Sr2Cd3ZnGa4 [P-4m2] was studied in r2SCAN, where its volume per atom equals 22.9 Å^3/atom.
Within PBEsol, In2Ga5P6Sb [R3m] ((0001) in-plane biaxial strain of +0.75%) is found to have a volume per atom of 23.0 Å^3/atom.
MoPO5 [C2/c] (under an applied pressure of 4 GPa) was studied in r2SCAN, where its volume per atom equals 11.6 Å^3/atom. Experiment gives MoPO5 (Cc) at ambient pressure a volume of 12.23 Å³/atom (300 K, diffraction).
Within vdW-DF2, KO3Br [P21/m] is found to have a volume per atom of 19.1 Å^3/atom. When KO3Br (R3m) is measured, the volume is 16.95 Å³/atom (diffraction).